DFT results

| Compound | Symmetry | Case | Method | Volume [Å³ per atom] | observed |
|---|---|---|---|---|---|
| AuCu2Sn | Amm2, #38 | +0.5% biaxial strain in the (001) plane | PET-OMat-S (machine-learned potential) | 16 | - |
| Ni3Al4 | C2/m, #12 | - | DFT (PBE) | 14 | - |
| Ge3Bi2Se3Te3 | C2/m, #12 | - | optB88-vdW | 30 | - |
| Ni | I4/mmm, #139 | - | DFT (PBEsol) | 10 | Ni (Fm-3m): volume = 10.94 Å³/atom (293 K, diffraction) |
| Al | I-43d | - | rSCAN | 17 | Al (Fm-3m): volume = 16.60 Å³/atom (diffraction) |
| ordered TiS1.4Se0.6 | P3m1, #156 | - | PBE+D3(BJ) | 19 | - |
| ordered Si0.5Sn0.5 | P3m1, #156 | at 4 GPa | GFN1-xTB (tight binding) | 26 | - |
| NiCu | Cmmm, #65 | - | MACE-MPA-0 (machine-learned potential) | 11 | - |
| Pd6GeSi2 | P-6, #174 | at 6 GPa | SevenNet-0 (machine-learned potential) | 14 | - |
| ordered Sn0.25Si0.25Ge0.5 | P3m1, #156 | -0.8% biaxial strain in the (0001) plane | PET-OMat-S (machine-learned potential) | 25 | - |
| ZrAl3-type Pd3Tl | - | - | PET-OMAD-S (machine-learned potential) | 16 | - |
| Sr2ScNbO6 | P4/mmm, #123 | - | DFT (PBE) | 14 | - |